Simulation summary

| Formula | Space group | System | measured | Method | Remark | Maximum zone-center phonon frequency (no LO-TO splitting) [cm-1] |
|---|---|---|---|---|---|---|
| IrIn2 | P4/mmm, no. 123 | - | - | AM05 | without LO-TO splitting | 203 |
| NaY2AgSe4 | P2/m | -1% uniaxial strain along [010] | - | HSE | without LO-TO splitting | 221 |
| Pt2Te2ClF3 | P1, no. 1 | - | - | r²SCAN+rVV10 | without LO-TO splitting | 427 |
| Au2CuAl | P4/mmm, no. 123 | - | - | AM05 | without LO-TO splitting | 229 |
| Hf4RhZn | P4/mmm, no. 123 | - | - | MACE-MPA-0 (machine-learned potential) | without LO-TO splitting | 161 |
| Sr6SiGeO2 | Imm2 | at 1.5 GPa | - | PET-OMAD-S (machine-learned potential) | without LO-TO splitting | 371 |
| PdSnTe4 | C2/m, no. 12 | - | - | vdW-DF2 | without LO-TO splitting | 152 |
| Ca2Al2Se5 | P-3m1, no. 164 | +1.5% isotropic strain within the (0001) plane | - | HSE06+D3 | without LO-TO splitting | 470 |
| GeNb3C3Sn | Pmm2, no. 25 | +1% isotropic strain within the (001) plane | - | r²SCAN+rVV10 | without LO-TO splitting | 656 |
| Pd2In3 | P-3m1, no. 164 | [0001] axis strained uniaxially by -2.4% | - | GGA-PBEsol | doubtful: the k-mesh, or the interpolation on it, may be too coarse; without LO-TO splitting | 203 |
| CsIF | I4/mmm, no. 139 | - | - | r²SCAN | without LO-TO splitting | 238 |
| LuAsO4 | P4/nbm, no. 125 | - | LuAsO4 (I41/amd): highest zone-centre phonon = 905 cm⁻¹ (polarised Raman) | MACE-MPA-0 (machine-learned potential) | without LO-TO splitting | 758 |
| PbHgSe2 | P3m1, no. 156 | - | - | SevenNet-l3i5 (machine-learned potential) | without LO-TO splitting | 151 |
| rock salt CdS | Fm-3m, no. 225 | +4.5% axial strain along [001] at fixed cross-section | CdS (F-43m): highest zone-centre phonon = 246 cm⁻¹ (film, 4.1 nm, 100 K, in situ resonant Raman) | PBEsol+D3(BJ) | without LO-TO splitting | 170 |
| ScAl3N4 | P3m1 | +1% biaxial strain in the (0001) plane | - | GGA-PBEsol | without LO-TO splitting | 786 |
| Ba2TlTaO6 | Fm-3m | +0.8% uniaxial strain along [001] | - | HSE | without LO-TO splitting | 820 |